Simulation summary

BaMg2Sb2 (P-3m1)
functional: HSE06
volume: 32.4 Å³/atom
observed: volume = 31.92 Å³/atom (diffraction)